Within r²SCAN, Pu5Ir3 in I4/mcm is found to have a largest atomic moment of 4.79 μB, a magnetisation of 0.00 T, a size of the spin polarisation at Fermi level of 0.00 % and a lead of parallel spins over the best other order of -20 meV per magnetic atom.
Within r²SCAN, B8BiF32Ga7 in I-42m, tetragonal (remark: the magnetic order is undecided) is found to have a largest atomic moment of 0.60 μB and a magnetisation of 0.03 T.
Within r2SCAN+rVV10, Cr4ZnGaC2 in P-6m2 is found to have a largest atomic moment of 1.45 μB, a magnetisation of 0.00 T, a size of the spin polarisation at Fermi level of 0.00 % and a lead of parallel spins over the best other order of -77 meV per magnetic atom.
Within r2SCAN+rVV10, RuTe2Th3 in Cmcm, orthorhombic is found to have a largest atomic moment of 0.05 μB, a magnetisation of 0.02 T and a size of the spin polarisation at Fermi level of 4 %.
Within r²SCAN, PrEu2 in I4/mmm (remark: 4f moments left out) is found to have a largest atomic moment of 7.29 μB, a magnetisation of 0.00 T, a size of the spin polarisation at Fermi level of 0.00 % and a lead of parallel spins over the best other order of -84 meV per magnetic atom.
Within r²SCAN, MnFe14Rh in Cmmm is found to have a largest atomic moment of 3.46 μB, a magnetisation of 2.54 T, a size of the spin polarisation at Fermi level of 58 % and a lead of parallel spins over the best other order of 14 meV per magnetic atom.
Within HSE, BaCo4O8 in R-3m, rhombohedral is found to have a largest atomic moment of 1.00 μB, a magnetisation of 0.00 T and a lead of parallel spins over the best other order of -19 meV per magnetic atom.
Within r²SCAN, Cr3S4-type tricobalt tetraselenide is found to have a largest atomic moment of 2.09 μB, a magnetisation of 0.00 T, a size of the spin polarisation at Fermi level of 0.00 % and a lead of parallel spins over the best other order of -74 meV per magnetic atom.
Co3Ni7 in C2/m, monoclinic was studied in r²SCAN, where its largest atomic moment equals 2.05 μB, its magnetisation equals 1.19 T, its size of the spin polarisation at Fermi level equals 70 % and its lead of parallel spins over the best other order equals 68 meV per magnetic atom.
Within r²SCAN, Ni5Rh6 in P-1, triclinic is found to have a largest atomic moment of 0.99 μB, a magnetisation of 0.70 T, a size of the spin polarisation at Fermi level of 13 % and a lead of parallel spins over the best other order of 19 meV per magnetic atom.
Within r²SCAN, CoOPSc in P4/nmm, tetragonal (remark: the magnetic order is undecided) is found to have a largest atomic moment of 0.46 μB, a magnetisation of 0.10 T, a size of the spin polarisation at Fermi level of 39 % and a lead of parallel spins over the best other order of 0.0 meV per magnetic atom.
Within HSE, ZnMnF6 in R-3 (remark: the magnetic order is undecided) is found to have a largest atomic moment of 2.51 μB, a magnetisation of 0.35 T and a lead of parallel spins over the best other order of 0.0 meV per magnetic atom. Experimentally, ZnMnF6 (R-3) has a saturation moment per atom of 0.359 μB (LiSbF6 type, 4.2 K, magnetization vs 1/H).
Within r²SCAN, AlCr4 in I4/m, tetragonal is found to have a largest atomic moment of 2.47 μB, a magnetisation of 0.00 T and a lead of parallel spins over the best other order of -303 meV per magnetic atom.
Sc3Si in Pm-3m, cubic was studied in r²SCAN, where its largest atomic moment equals 0.60 μB, its magnetisation equals 0.36 T, its size of the spin polarisation at Fermi level equals 43 % and its lead of parallel spins over the best other order equals 34 meV per magnetic atom.
B2BiFeO6 in R-3, rhombohedral was studied in r2SCAN+U, where its largest atomic moment equals 4.07 μB, its magnetisation equals 0.00 T and its lead of parallel spins over the best other order equals -9 meV per magnetic atom.
Within HSE, CaO10P2V2 in Fdd2, orthorhombic (remark: the magnetic order is undecided) is found to have a largest atomic moment of 0.72 μB, a magnetisation of 0.14 T and a lead of parallel spins over the best other order of 0.0 meV per magnetic atom. As measured, it has an ordered moment of 0.9 μB (powder, for V, 1.8 K, saturation magnetization per V).
lithium vanadyl arsenate in P2_1/m, monoclinic was studied in r2SCAN+U (remark: the magnetic order is undecided), where its largest atomic moment equals 0.71 μB, its magnetisation equals 0.12 T and its lead of parallel spins over the best other order equals 0.0 meV per magnetic atom.
Within r2SCAN+U, FeNi2O4 in Fd-3m, cubic is found to have a largest atomic moment of 3.74 μB, a magnetisation of 0.33 T, a size of the spin polarisation at Fermi level of 100 % and a lead of parallel spins over the best other order of -121 meV per magnetic atom.
Within r2SCAN+U, IrO32Sr16V7 in P4/mmm, tetragonal is found to have a largest atomic moment of 0.79 μB, a magnetisation of 0.03 T and a lead of parallel spins over the best other order of -8 meV per magnetic atom.
As2CuO8Zn2 in P-1, triclinic was studied in HSE (remark: the magnetic order is undecided), where its largest atomic moment equals 0.76 μB, its magnetisation equals 0.00 T and its lead of parallel spins over the best other order equals 0.0 meV per magnetic atom.
Ba8O32RhSr7 in P1, triclinic was studied in r²SCAN (remark: the magnetic order is undecided), where its largest atomic moment equals 0.61 μB, its magnetisation equals 0.02 T and its lead of parallel spins over the best other order equals 0.0 meV per magnetic atom.
Within r²SCAN, potassium tetrafluoromanganate(III) in P2_1/c, monoclinic (remark: the magnetic order is undecided) is found to have a largest atomic moment of 3.23 μB and a magnetisation of 0.54 T. As measured, KMnF4 (phase not stated) has an ordered moment of 2.83 μB (for Mn, 1.5 K, neutron powder diffraction).
Within r²SCAN, FeRh3Sb8 in P2/m, monoclinic is found to have a largest atomic moment of 2.08 μB, a magnetisation of 0.00 T, a size of the spin polarisation at Fermi level of 0.00 % and a lead of parallel spins over the best other order of -6 meV per magnetic atom.
Within r2SCAN+U, suzukiite (BaO7Si2V) is found to have a largest atomic moment of 0.71 μB, a magnetisation of 0.00 T and a lead of parallel spins over the best other order of -2 meV per magnetic atom.
AlMn4V3 in Im-3m, cubic was studied in r²SCAN, where its largest atomic moment equals 2.95 μB, its magnetisation equals 0.43 T and its size of the spin polarisation at Fermi level equals 91 %.
Cl2Cs2I4Tc in I4/mmm, tetragonal was studied in r2SCAN+rVV10, where its largest atomic moment equals 2.09 μB, its magnetisation equals 0.00 T and its lead of parallel spins over the best other order equals -11 meV per magnetic atom.
Within r²SCAN, AlGd3O36Ta12 in Cm, monoclinic (remark: the magnetic order is undecided) is found to have a largest atomic moment of 6.89 μB, a magnetisation of 0.13 T and a lead of parallel spins over the best other order of 0.0 meV per magnetic atom.
FePd6 in R-3m, rhombohedral was studied in r²SCAN (remark: the magnetic order is undecided), where its largest atomic moment equals 3.60 μB, its magnetisation equals 0.54 T, its size of the spin polarisation at Fermi level equals 2 % and its lead of parallel spins over the best other order equals 2 meV per magnetic atom.
Within r²SCAN, AgCu24Mo4Se32Ti3 in I-42m, tetragonal (remark: the magnetic order is undecided) is found to have a largest atomic moment of 0.20 μB, a magnetisation of 0.00 T, a size of the spin polarisation at Fermi level of 0.00 % and a lead of parallel spins over the best other order of -2 meV per magnetic atom.
Within r²SCAN, VFe14Al in Pm-3m is found to have a largest atomic moment of 2.71 μB, a magnetisation of 2.02 T and a size of the spin polarisation at Fermi level of 38 %.
Within r2SCAN+rVV10, rock-salt cerium monotelluride is found to have a largest atomic moment of 1.16 μB, a magnetisation of 0.23 T, a size of the spin polarisation at Fermi level of 48 % and a lead of parallel spins over the best other order of 7 meV per magnetic atom. In the lab, CeTe (Fm-3m) shows an ordered moment of 0.3 μB (for Ce).
alpha-chromium sesquioxide was studied in r²SCAN, where its largest atomic moment equals 2.35 μB, its magnetisation equals 0.00 T and its lead of parallel spins over the best other order equals -72 meV per magnetic atom. Experiment gives Cr2O3 (R-3c) an ordered moment of 2.8 μB (corundum, for Cr, neutron diffraction).